With PET-OMat-S (machine-learned potential), we obtain for magnesium orthotitanate [P4₁22] ((001)-plane biaxial strain: -4.5%, cell clamped out of plane) a total energy per atom referenced to zero strain of 49.23 meV atom⁻¹ and an avg. in-plane stress (+ = tension) of -17.37 GPa.
With optB88-vdW, we obtain for Cr₂Tl [I4/mmm] an electronic DOS in a window of about ±0.2 eV centered on the Fermi energy of 0.900 states/eV per atom and an average band velocity magnitude at E_F of 3.059 10⁵ m/s.
With PBE+D3(BJ), we obtain for PtSn3S5Se3 [Pm] an average nearest-neighbor distance at the 6-coordinate Pt site of 2.437 Å.
Calculations on Co₄NiSi₁₀ [I4/mmm] ((110)-plane biaxial strain: -3%) with GGA-PBEsol yield a cell volume per atom of 12.3 Å³/atom.
Calculations on Al₂AsBi [P4̄m2] with r²SCAN yield a formation energy from the elements of -0.25 eV atom⁻¹.
Calculations on TaNbAsP [Imm2] ((100)-plane biaxial strain: +0.5%) with GGA-PBE yield a longest Ta–X distance (X = first-shell neighbor) of 2.637 Å and an ε_zz (z normal to the (100) plane) of -0.417 %.
With WC, we obtain for inverse Heusler Mn2CoSi [F-43m] a net spin moment of 0.75 μ_B/atom.
With GGA-PBE, we obtain for cubic magnesium stannide ([001]–[110] shear strain: +1.5%) an average nearest-neighbour interatomic distance of 2.936 Å, a shortest center-to-vertex distance in the Mg coordination polyhedron of 2.936 Å and a longest Mg–X distance (X = first-shell neighbor) of 2.962 Å.
With GGA-PBEsol, we obtain for GaAlO₃ [Cm] ((001)-plane biaxial strain: +2.25%, cell clamped out of plane) a conduction-band effective mass of 0.30 m₀.
Calculations on Cd₂Zn₂S₃Se [P3m1] with GGA-PBE (remark: doubtful) yield a static dielectric constant of 10.6.
With GGA-PBEsol, we obtain for L12 CoNi₃ a cell parameter a of 3.463 Å, a density of 9.393 g/cm3 and an average nearest-neighbour interatomic distance of 2.449 Å.
With PBE+U, we obtain for Cs₃FeF₆ [Fm3̄m] a maximum local spin moment of 4.420 μ_B.
With PET-MAD-S 1.6 (machine-learned potential), we obtain for 10H-zinc sulfide ((101̄0)-plane biaxial strain: -1.6%) a cell volume per atom of 19.2 Å³/atom. In the lab, unstrained ZnS (10-layer polytype, P63mc) shows a volume of 19.76 Å³/atom (diffraction).
Calculations on cubic cesium germanium chloride with CHGNet 0.3.0 (machine-learned potential) yield a bulk modulus B_0 of 31 GPa.
Calculations on alpha-quartz SiO2 [P3221] (+2.25% uniaxial strain along [0001]) with GW (G₀W₀@PBEsol) yield a calculated min. direct gap of 9.145 eV. When unstrained SiO2 (P42/mnm) is measured, the optical gap is 8.75 eV (single crystal, 290 K, optical absorption threshold).
With rev-vdW-DF2, we obtain for GeBi₃SbSe₇ [P3m1] a formation energy from the elements of -0.34 eV atom⁻¹.
Calculations on Sr4Ni6WO16 [Fmm2] with r²SCAN yield a maximum local spin moment of 1.810 μ_B.
Calculations on Sc₅AlN₆ [C2/m] with r²SCAN yield a harmonic mean of the directional hole effective masses of 0.360 m₀.
Calculations on NaAgClBr [R3m] with GGA-PBE (remark: without LO-TO splitting) yield a highest optical phonon frequency at Γ of 156 cm⁻¹.
Calculations on SiGe [Pmm2] ((001)-plane biaxial strain: +3%, cell clamped out of plane) with r²SCAN yield a lowest ω_opt(Γ) (< 0 if imaginary) of 79.86 cm⁻¹.
With GGA-PBE, we obtain for HfTiGeSi₃ [C2] a formation energy from the elements of -0.47 eV atom⁻¹.
Calculations on In₃PAs₂ [Pmm2] ((001)-plane biaxial strain: -1%) with r²SCAN+D3(BJ) yield a calculated electronic band gap of 0.36 eV. When unstrained In3PAs2 (alloy, F-43m) is measured, the band gap is 0.7 eV (0 K, transmission edge and photoluminescence).
With GGA-PBEsol, we obtain for HfZr₃Si₄ [Pmmn] (using the HfTi₃Si₄ cell parameters) an average nearest-neighbour interatomic distance of 2.606 Å and a Zr-site bond distance averaged over the first neighbor shell of 2.787 Å.
With rVV10, we obtain for In₃GaSe₃S [P3m1] ((0001)-plane biaxial strain: +2%) a cell volume per atom of 29.4 Å³/atom.
With GGA-PBE, we obtain for SnSi₂O₆ [C2] (pressurized to 9 GPa) a conduction-band effective mass of 0.50 m₀.
Calculations on AgHgPS₃ [Cc] with PET-OMAD-S (machine-learned potential) yield a lowest ω_opt(Γ) (< 0 if imaginary) of 32.22 cm⁻¹.
Calculations on AlB3N4 [Imm2] (at 1.5 GPa) with revPBE+D3(BJ) (remark: doubtful) yield a harmonic mean of the directional hole effective masses of 1.139 m₀.
With LDA, we obtain for GaBNP [P6̄m2] ((0001)-plane biaxial strain: +1%) (remark: without LO-TO splitting) a highest optical phonon frequency at Γ of 951 cm⁻¹.
With r²SCAN+D3(BJ), we obtain for TiBr4 [C2/c] a harmonic mean of the directional hole effective masses of 0.994 m₀.
With PET-MAD-S 1.6 (machine-learned potential), we obtain for KCd₄La [F4̄3m] a cell volume per atom of 26.6 Å³/atom.
Calculations on LaYRu₆Sn₄ [P6/mmm] with BLYP (remark: doubtful) yield a net spin moment of 0.16 μ_B/atom.
Calculations on In₄BP₃Sb₂ [R3m] with vdW-DF2 yield an electronic DOS in a window of about ±0.2 eV centered on the Fermi energy of 0.162 states/eV per atom.